First-principles data

GGA-PBEsol run on ScZrRuRh (No. 216) finished: average volume per atom = 16.5 Å³/atom
SOGGA run on NiAl2 (No. 225) finished: average volume per atom = 14.8 Å³/atom
HSE run on Ta3Si2 (No. 127) finished: average volume per atom = 15.6 Å³/atom
GGA-PBEsol run on Cs2HfF6 (No. 164) finished: average volume per atom = 19.3 Å³/atom [experiment: volume 19.65 Å³/atom (diffraction)]